With vdW-DF3-opt2, we obtain for rock salt europium(II) telluride (Fm-3m, No. 225) a volume of 33.5 Å³/atom. When it is measured, the volume is 35.68 Å³/atom (diffraction).
Calculations on L12 Fe3Pt with HSE06 yield a volume of 13.5 Å³/atom. As measured, it has a volume of 12.97 Å³/atom (diffraction).
Calculations on CsCl-type TmCd (Pm-3m, No. 221) with PBEsol yield a volume of 23.9 Å³/atom. In the lab, it shows a volume of 24.21 Å³/atom (diffraction).
With PET-OMat (a learned potential that was trained on PBE), at its own relaxed structure and not DFT's, we obtain for cubic PtCu3 (Pm-3m, No. 221) a volume of 12.8 Å³/atom.
With HSEsol, we obtain for orthorhombic iridium(IV) selenide (Pnma, No. 62) a volume of 19.0 Å³/atom. In experiments on it, the volume is 19.35 Å³/atom (diffraction).
With optB88-vdW, we obtain for hexagonal NbAu2 (P6/mmm, No. 191) a volume of 17.6 Å³/atom. Measurements on it find a volume of 16.69 Å³/atom (diffraction).
With r²SCAN+D4, we obtain for orthorhombic lanthanum orthoferrite (Pnma, No. 62) a volume of 12.1 Å³/atom. Experiment gives it a volume of 12.11 Å³/atom (diffraction).
Calculations on cubic Laves phase LuFe2 with BEEF-vdW yield a volume of 15.7 Å³/atom.
With r²SCAN+D3, we obtain for rhombohedral rubidium chlorate (R3m, No. 160) a volume of 16.8 Å³/atom. Experiment gives RbClO3 (R3m) a volume of 17.51 Å³/atom (diffraction).
With B3LYP, we obtain for stannite CCoTS a volume of 20.9 Å³/atom. When it is measured, the volume is 19.63 Å³/atom (diffraction).
Calculations on L21 Pd2HfIn with revPBE yield a volume of 18.3 Å³/atom.
With PBE+U, we obtain for pyrite-type manganese disulphide a volume of 19.7 Å³/atom. Measurements on it find a volume of 18.76 Å³/atom (diffraction).
With BLYP, we obtain for chalcopyrite magnesium silicon diphosphide a volume of 21.9 Å³/atom. Measurements on it find a volume of 20.65 Å³/atom (diffraction).
With r2SCAN, we obtain for cubic Laves phase GdRh2 a volume of 17.8 Å³/atom.
With BEEF-vdW, we obtain for hexagonal CrH (P63/mmc) a volume of 6.8 Å³/atom.
Calculations on chromium aluminium carbide MAX phase with B3LYP yield a volume of 11.7 Å³/atom.
Calculations on AuCu3-type LaPd3 with PET-OMat (a learned potential that was trained on PBE), at its own relaxed structure and not DFT's yield a volume of 18.9 Å³/atom. As measured, it has a volume of 18.85 Å³/atom (diffraction).
Calculations on monoclinic TlAsSe2 (P21/c, No. 14) with B3LYP (remark: it relaxed far from the starting structure) yield a volume of 36.2 Å³/atom. In the lab, TlAsSe2 (P21/c) shows a volume of 27.29 Å³/atom (293 K, diffraction).
With BLYP, we obtain for hexagonal LiBa4Ta3O12 (P63mc, No. 186) a volume of 14.8 Å³/atom. As measured, LiBa4Ta3O12 (P63mc) has a volume of 13.91 Å³/atom (diffraction).
With rVV10, we obtain for orthorhombic strontium hafnium oxide (Pnma, No. 62) a volume of 14.1 Å³/atom.
With r²SCANh, we obtain for cubic aluminium arsenide a volume of 22.8 Å³/atom. Experiment gives it a volume of 22.67 Å³/atom (diffraction).
With PBEsol, we obtain for zinc blende gallium(III) antimonide (F-43m, No. 216) a volume of 28.6 Å³/atom.
Calculations on antifluorite disodium selenide (Fm-3m, No. 225) with BEEF-vdW yield a volume of 27.1 Å³/atom. When it is measured, the volume is 26.31 Å³/atom (diffraction).
Calculations on scheelite-type lead(II) tungstate (I41/a, No. 88) with optB86b-vdW yield a volume of 15.1 Å³/atom. Experimentally, it has a volume of 14.99 Å³/atom (290 K, diffraction).